Calculated properties

LDA gives a bromine atom occupying a sulfur lattice site (4-fold site) in Rh3 S8 (space group R-3) (substituted fraction x = 1/24) a density of states N(E) averaged over approximately E$_{F}$ ± 0.4 eV of 0.276 states/eV per atom.

r2SCAN+SOC predicts that a neutral Ir-on-V antisite in VWIr2 (space group P4/mmm) (32-atom cell) has a density of states N(E) averaged over approximately E$_{F}$ ± 0.4 eV of 0.672 states/eV per atom.

r2SCAN gives a neutral cesium-site vacancy in As2 Au3 Cs1 Rb2 (space group R-3m) (32-atom simulation cell) an average outward breathing displacement of the defect's nearest neighbours of -0.049 Å and a max. displacement of host atoms of 0.281 Å.

EAM (force field) predicts that Ag3 Al3 Co1 (space group R3m) has a shear modulus (VRH average) of 36.53 GPa, a Hill-averaged Young's modulus of 98.69 GPa, an elastic stiffness constant C$_{11}$ of 179.6 GPa, an elastic stiffness constant C$_{12}$ of 92.01 GPa, an elastic stiffness constant C$_{13}$ of 76.77 GPa and an elastic stiffness constant C$_{33}$ of 149.7 GPa.

HSE12 gives As2 Ga3 P1(110) surface (space group Cmc2$_{1}$) (t$_{film}$ = 11.6 Å) a calculated energy gap of 2.15 eV.

EV93 predicts that Pt3 S3 Se1 Te4 Ti1 (space group Cm) has a density of states N(E) averaged over approximately E$_{F}$ ± 0.4 eV of 0.251 states/eV per atom.

HSE06 predicts that Nb substituting for Mg in rock-salt MgSe (space group Fm-3m) (1 in 16) (remark: doubtful) has a calculated largest energy gap near the Fermi level of 1.248 eV. Measurements on undoped MgSe (zinc blende, F-43m) find a band gap of 4.05 eV (300 K).

DD-RSH-CAM predicts that an aluminum atom occupying a tantalum lattice site in M-YTaO$_{4}$ (substituted fraction x = 1/4) (remark: doubtful) has a calculated largest energy gap near the Fermi level of 3.963 eV. In the lab, undoped YTaO4 (C2/c) shows an optical gap of 5.0 eV (single crystal, absorption edge from Tauc plots of polarized transmittance).

r2SCAN predicts that Ag1 Al1 Ca1 Y1(110) surface (space group F-43m) (t$_{film}$ = 12.8 Å) has a density of states N(E) averaged over approximately E$_{F}$ ± 0.2 eV of 0.681 states/eV per atom.

PET-OMat-S (machine-learned potential) gives Cu4 Nb3 Ti4 W1 (space group I4mm) a formation energy from the elements of -0.09 eV/atom.

r2SCAN gives a sodium atom occupying a cobalt lattice site in B1 Co2 (space group I4/mcm) (substituted fraction x = 1/16) a substitution energy E$_{sub}$ of 3.37 eV.

LDA predicts that the (11-20) surface of Li2HCl (space group R-3m) (8.3 Å film) (remark: doubtful: it includes the strain energy of another functional's geometry) has a surface energy of 0.45 J/m^2.

r2SCAN predicts that a (001) film of Mn2 Zn5 (film thickness ca. 10 Å, Miller–Bravais indices {11-23} in the underlying hexagonal lattice) (remark: not the ground state) has a magnetic moment of 1.12 μ_B/atom.

r2SCAN predicts that an antimony atom occupying a phosphorus lattice site in Ag3 P1 S4 (space group Pmn2$_{1}$) (substituted fraction x = 1/4) has a lattice parameter along the a axis of 7.750 Å, a unit cell dimension b of 6.924 Å, a unit-cell parameter c of 6.612 Å, a mean dopant-site bond length (CN = 4) of 2.362 Å and a per-atom volume change ΔV/V$_{0}$ of 3.296 %.

HISS predicts that Hf substituting for Ta in TaIrSi (space group Pnma) (25% Hf) has a density of states N(E) averaged over approximately E$_{F}$ ± 0.4 eV of 0.252 states/eV per atom.

rev-vdW-DF2 gives a sheet of Cl4 Na1 O1 Ta1 (space group C2/m) (2L) (remark: doubtful: two programs disagree under rev-vdW-DF2) a directionally averaged hole effective mass (harmonic mean) of 2.645 m_0.